Computed values

Q: What does DFT (r2SCAN) give for intermetallic TaZnAl₂ (I-4m2, no. 119)?
A: The polycrystalline longitudinal sound velocity is 5.689 km s⁻¹, the polycrystalline transverse sound velocity is 3.380 km s⁻¹ and the Θ_D (elastic) is 447.2 K.

Task: estimate the DFT (r2SCAN) result for potassium indium titanium chloride (KIn₂TiCl₆) (R3, no. 146) (-2% strain applied along the [1-100] axis).
Answer: magnetization M 0.10 Bohr magnetons per atom

Task: estimate the DFT (PBEsol) result for zinc gallium aluminum sulfide (ZnGaAlS₄) (I-4, no. 82) (-1.2% isotropic strain within the (001) plane).
Answer: strain energy E_s 1.417 meV/atom and mean in-plane normal stress in the tension-positive convention -0.846 GPa

Q: What does LDA+SOC give for strontium zirconium platinum antimonide (Sr₂ZrPt₃Sb₄) (P-4m2, no. 115)?
A: The atomic volume is 23.2 Å³/atom.

Task: estimate the PET-MAD-S 1.6+D3(BJ) (machine-learned potential) result for brookite (titanium(IV) oxide) (+0.75% strain applied along the [100] axis).
Answer: atomic volume 10.7 Å³/atom
Experiment gives unstrained TiO2 (Pbca) a volume of 10.72 Å³/atom (diffraction).

Q: What does SevenNet-0 (machine-learned potential) give for magnesium manganese telluride (MgMn₅Te₆) (P3m1, no. 156)?
A: The bulk modulus K is 34 GPa.

Q: What does MS1 give for Ba₂GaO₃Br (P4/nmm, no. 129)?
A: The reciprocal of the direction-averaged inverse hole effective mass is 1.778 m_0.

Task: estimate the DFT (PBEsol) result for Pb₂SeS (P4/mmm, no. 123) (+1.5% (001) biaxial strain, out-of-plane dimension fixed).
Answer: strain energy E_s 5.423 meV/atom and mean in-plane normal stress in the tension-positive convention 2.101 GPa

Q: What does PET-OMAD-S (machine-learned potential) give for SnSi₆C₃Ge₄ (Imm2, no. 44)?
A: The min. optical phonon freq. at Γ (imag. as negative) is 30.07 1/cm.

Q: What does r2SCAN+D3(BJ) give for C₁₈H₁₂N₄ (P-1, no. 2) (+3% (001) biaxial strain, out-of-plane dimension fixed) (remark: doubtful)?
A: The electron effective mass is 1.34 m_0.

Q: What does DFT-LDA give for Ge₆Se₅Te (C2/m, no. 12) (+3% axial strain along [100] at fixed cross-section) (remark: doubtful: the gap is so narrow that the bands may be crossed or inverted)?
A: The computed minimum direct band gap is 0.149 eV.

Task: estimate the hybrid DFT (HSE06) result for intermetallic Au₃Al₅ (Pmmm, no. 47).
Answer: electronic DOS in a window of about ±0.2 eV centered on the Fermi energy 0.299 states/eV per atom

Task: estimate the DFT (r2SCAN) result for cesium magnesium mercury arsenide (CsMg₂Hg₂As₃) (Pmmm, no. 47).
Answer: atomic volume 27.4 Å³/atom

Task: estimate the r2SCAN+D3(BJ) result for SbSe2 (C2/m) (+2% biaxial strain in the (001) plane).
Answer: electron effective mass 0.22 m_0

Task: estimate the MS-B86bl result for iridium germanide (Ir₃Ge) (Pm-3m, no. 221).
Answer: electronic DOS in a window of about ±0.2 eV centered on the Fermi energy 0.958 states/eV per atom and average v_F 2.869 10⁵ m/s

Task: estimate the MACE-MPA-0 (machine-learned potential) result for intermetallic Mn₅In₂Al (I4/mmm, no. 139) (remark: doubtful: it relaxed to a cell whose proportions differ from the given one's by over 8%; without LO-TO splitting).
Answer: top zone-centre optical mode 290 1/cm

Task: estimate the MS0 result for ZrCoNiZn (F222) (+1.5% biaxial strain in the (110) plane).
Answer: electronic DOS in a window of about ±0.2 eV centered on the Fermi energy 0.475 states/eV per atom and average v_F 4.050 10⁵ m/s

Task: estimate the DFT (r2SCAN) result for cobalt platinum titanium silicide (CoPtTi₂Si₄) (Pm, no. 6) (cell parameters taken from CoPtNi₂Si₄).
Answer: computed band gap E_g 0.00 eV

Q: What does BEEF-vdW give for KCN (R3m)?
A: The reciprocal of the direction-averaged inverse hole effective mass is 3.720 m_0.

Task: estimate the PET-MAD-S 1.6 (machine-learned potential) result for titanium vanadium carbide (Ti₂V₂C₃) (C2/m, no. 12).
Answer: heat of formation -0.85 eV per atom

Q: What does PET-OMat-S (machine-learned potential) give for Fe₂S₃N (Cc, no. 9)?
A: The bulk modulus K is 160 GPa.

Q: What does r2SCANh give for H₆VO₃F₃ (R3m, no. 160) (at p = 3 GPa) (remark: doubtful)?
A: The computed band gap E_g is 2.74 eV.

Task: estimate the rSCAN result for intermetallic Ca₅Au₄Ga (P4/mmm, no. 123) (remark: doubtful).
Answer: electronic DOS in a window of about ±0.2 eV centered on the Fermi energy 0.649 states/eV per atom

Task: estimate the SCAN+rVV10 result for ScB₂ (scandium diboride) (C2/m, no. 12) (cell parameters taken from ScC₂).
Answer: computed band gap E_g 0.00 eV
Experimentally, unstrained ScB2 (phase not stated) has a band gap of 0 eV (metallic, no gap).